Calculated properties

| Formula | Space group | System | observed | Method | Calculated minimum direct band gap [eV] |
|---|---|---|---|---|---|
| ScInAlN3 | Cm | ε_biax = -3.6% in the (001) plane | - | PBEsol | 2.023 |
| GaAlO3 | R3m | -3% [1-100] uniaxial strain | GaAlO3 (alloy, R-3c): band gap = 6.45 eV (film, XPS energy-loss onset) | GW (G₀W₀@PBEsol) | 4.024 |